Computed values

Compound; Space group; Method; Calculated E_gap with SO coupling [eV]; expt.
monoclinic BaTeSe₂; No. 6; r²SCAN+rVV10; 0.00; -
trigonal Pt₂BaO₆; No. 162; DFT (r2SCAN); 0.00; -
rhombohedral ZrHfC₂; No. 166; DFT (r2SCAN); 0.00; -
hexagonal Ga₂Yb; No. 194; DFT (r2SCAN); 0.00; -
hexagonal Sn₃Pt₂; No. 194; DFT (r2SCAN); 0.00; -
tetragonal UAsSe; No. 129; DFT (r2SCAN); 0.00; band gap = 0 eV (PbFCl type, metallic, no gap)
orthorhombic Ti₂HfN₄; No. 63; DFT (r2SCAN); 0.00; -
hexagonal Re₃N; No. 187; DFT (r2SCAN); 0.00; -
tetragonal Sn₄S₅; No. 87; r²SCAN+rVV10; 0.00; -
orthorhombic HfCuSr₂S₅; No. 36; DFT (r2SCAN); 0.00; -
cubic Laves phase Ir₂Ca; -; DFT (r2SCAN); 0.00; band gap = 0 eV (a metal, no gap)
m = 4 monophosphate tungsten bronze W₂O₈P; -; r²SCAN+U; 0.00; -